According to PBEsol+SOC, K3AgBr2 [I4/mmm] has a calculated band gap Eg of 1.7 eV.

According to SevenNet-0 (machine-learned potential), tetragonal LaY₂Cu [P4/mmm, tetragonal] has a Hill shear modulus of 10.73 GPa, a Young's modulus (Voigt–Reuss–Hill average) of 29.92 GPa, a single-crystal elastic constant C11 of 70.51 GPa, a single-crystal elastic constant C12 of 35.20 GPa, a single-crystal elastic constant C13 of 38.17 GPa and a single-crystal elastic constant C33 of 60.34 GPa.

At the DFT (PBEsol) level, trigonal Zr₂C [P-31m, trigonal] shows a V/N of 17 Å³ per atom.

According to r2SCAN meta-GGA, spinel Ni₂GeO₄ (-1% biaxial strain in the (001) plane) (remark: without LO-TO splitting) has a highest Γ-point phonon frequency of 750 cm^-1.

At the HSE06 hybrid DFT level, La5YAu4Hg2 [I4mm] shows a calculated band gap Eg of 0.0 eV.

According to WC, monoclinic InGaAl₂N₃Sb [Pm, monoclinic] (on the lattice of InGaAl2N3As) has a density of states within about 0.2 eV of the Fermi energy of 0.202 states/eV per atom.

According to DFT (PBEsol), orthorhombic Ca₄SeS₂Te [Pmmm, orthorhombic] has a harmonic mean of the directional hole effective masses of 0.372 m_e, a Hill shear modulus of 34.38 GPa, a Young's modulus (Voigt–Reuss–Hill average) of 84.47 GPa, a VRH Poisson's ratio of 0.229 and a longitudinal sound velocity vl (polycrystalline) of 5.266 km/s.

At the PET-OMat-S (machine-learned potential) level, CsKRb2Li4Te4 [I4mm] (-1.5% biaxial strain in the (001) plane) shows a V/N of 33 Å³ per atom.

At the G0W0+BSE level, rhombohedral Li₇TaO₆ [R3, rhombohedral] (+1.2% uniaxial strain along [0001]) shows an EB of the lowest-lying direct exciton of 1.924 eV, an EX (lowest bright state) of 5.298 eV and a refractive index n at 589 nm with electron-hole interaction of 1.900.

According to HSE06 hybrid DFT, trigonal PbSi₂CGe₂ [P3m1, trigonal] has a V/N of 20 Å³ per atom.

According to DFT (PBEsol), orthorhombic Ga₂SSe₂ [Imm2, orthorhombic] has a minimum optical phonon frequency ω_min at the Γ point (imaginary modes negative) of 79.28 cm^-1, a mean clamped-ion dielectric constant of 7.489, a direction-averaged lattice contribution to the thermal conductivity at room temperature of 7.652 W m-1 K-1, a directionally averaged lattice thermal conductivity at room temperature without isotope scattering of 7.860 W m-1 K-1 and a static refractive index n(0) averaged over directions of 2.737.

At the HSE06 hybrid DFT level, rhombohedral Sc₂Pd₃Pt [R-3m, rhombohedral] (on the lattice of Sc2Co3Pt) (remark: without LO-TO splitting) shows a highest Γ-point phonon frequency of 448 cm^-1.

At the SOGGA level, Ni2PtCo [P4/mmm] shows a net spin moment of 0.9 μ_B/atom.

At the HSE06 hybrid DFT level, tetragonal K₂MgCl₂I₂ [I4/mmm, tetragonal] shows a cell length a of 5.052 Å, a length of lattice vector c of 17.94 Å, a mass density of 3.099 g/cm^3, an avg. NN distance rNN of 2.901 Å and a mean interatomic distance between chlorine and its 2 nearest neighbouring atoms of 2.526 Å.

According to PBEsol+D3(BJ), cubic Mg₃HgS₄ [P-43m, cubic] has a CBM effective mass of 0.20 m_e.

According to SevenNet-0 (machine-learned potential), orthorhombic Hf₂TiRu₃Fe₃Ge₃ [Imm2, orthorhombic] has a V/N of 14 Å³ per atom.

At the PET-OMat-S+D3(BJ) (machine-learned potential) level, RbSnSb [R3m] shows an incompressibility of 23 GPa.

According to HISS+SOC, orthorhombic Al₄NP₂As [Pmm2, orthorhombic] (+1% uniaxial strain along [001]) has a calculated band gap Eg of 1.8 eV.

According to AM05, Mg2AgGaTe4 [I-42m] (+4.5% uniaxial strain along [001], other dimensions held) (remark: without LO-TO splitting) has a highest Γ-point phonon frequency of 254 cm^-1.

At the PET-MAD-S 1.6+D3(BJ) (machine-learned potential) level, cubic SiF₄ [I-43m, cubic] (at 2 GPa) shows a minimum optical phonon frequency ω_min at the Γ point (imaginary modes negative) of 154.5 cm^-1.

According to N12, Y3GaO6 [Cmc21] (at 8 GPa) has a calculated minimum direct band gap of 4.397 eV. When Y3GaO6 (Cmc21) at ambient pressure is measured, the band gap is 5.49 eV (powder, UV-visible absorption).

At the DFT-LDA level, monoclinic Ba₂Sb₂O₇ [C2/m, monoclinic] shows a V/N of 19 Å³ per atom.

At the DFT (PBEsol) level, orthorhombic Ta₂NbHfN₄ [Pmm2, orthorhombic] shows a ρ(300 K) of 25 μΩ·cm.

At the DFT (PBEsol) level, K2BeGeTe4 [I-4] shows a harmonic mean of the directional hole effective masses of 0.428 m_e, a single-crystal elastic constant C11 of 49.39 GPa, a single-crystal elastic constant C12 of 19.18 GPa, a single-crystal elastic constant C13 of 15.39 GPa and a single-crystal elastic constant C33 of 20.50 GPa.